Pb5BaO6 (space group C2/m)
functional: GGA-PBEsol
calculated E_gap: 0.4 eV

germanium carbide (GeC) (space group P3m1), at 2 gigapascals
functional: LAK
calculated lowest direct band-gap energy E_dir: 4.153 eV

C6FI2N3O6 (space group C2), at 2 gigapascals
functional: HSE06+D3
remark: doubtful: two programs disagree under rVV10
minimum distance from C to its nearest neighbors: 1.308 Å

ordered Mg0.5Zn0.5Se (space group R3m), +1.6% (10-10) biaxial strain
functional: GW (G0W0@PBEsol)
calculated lowest direct band-gap energy E_dir: 2.524 eV

MoCu2Te4 (space group I-42m)
functional: evGW0@r2SCAN
calculated lowest direct band-gap energy E_dir: 1.052 eV

SnNiAuAg (space group P3m1), at 10 gigapascals
functional: r2SCAN meta-GGA
cell parameter a: 2.998 Å
c: 8.297 Å
ρ: 12.40 g/cm³
mean nearest-neighbour distance: 2.610 Å
minimum distance from Sn to its nearest neighbors: 2.501 Å
d_max from Sn to its first coordination shell: 2.501 Å

InLi8 (space group I4/mmm)
functional: GGA-PBEsol
calculated E_gap: 0.0 eV

Mn6HgSe7 (space group I-4m2)
functional: r2SCAN meta-GGA
calculated E_gap: 0.5 eV

Cr2Ti2HfN5 (space group R3m), +0.8% (0001) biaxial strain
functional: GGA-PBEsol
cell volume per atom: 10 Å³/atom

zinc-blende GaSb (space group F-43m)
functional: r2SCAN meta-GGA
ρ: 5.514 g/cm³
mean nearest-neighbour distance: 2.656 Å
cell parameter a: 6.133 Å
mean bond length between the Ga site and its 4 nearest neighbours: 2.656 Å
measured: density 5.614 g/cm³ (zincblende), a = 6.096 Å (zincblende, 300 K)

Cu2CdI4 (space group I-42m)
functional: GGA-PBEsol
bulk elastic modulus: 21 GPa

V5Se4 (space group I4/m), +4.5% uniaxial strain along [100]
functional: r2SCAN meta-GGA
c: 3.318 Å
ρ: 6.500 g/cm³
mean nearest-neighbour distance: 2.504 Å
minimum distance from Se to its nearest neighbors: 2.472 Å
d_max from Se to its first coordination shell: 2.681 Å
average transverse strain: -1.433 %